Simulation summary

Formula	Symmetry	System	Method	Result	lab value
Cu2 Pd1 Sn1	P21/m	-	GGA-PBEsol	density of states N(E) averaged over approximately E_F ± 0.2 eV 0.352 states/eV per atom	-
magnesium germanium nitride	R-3m	neutral H in an interstitial position, 28-atom supercell	PBE+D3(BJ)	theoretical largest energy gap near the Fermi level 2.162 eV; theoretical HOMO-LUMO gap 0.000 eV	MgGeN2 (Pna21): band gap 4.28 eV (film, optical transmittance)
hexagonal-diamond germanium	P63/mmc	-	GGA-PBEsol	volume 22.9 A^3/atom	Ge (Fd-3m): volume 22.63 Å³/atom (diffraction)
C1 Ca1 O1(100)	I4mm	7.2 Å thin film	GGA-PBEsol	surface formation energy 0.54 J/m2	-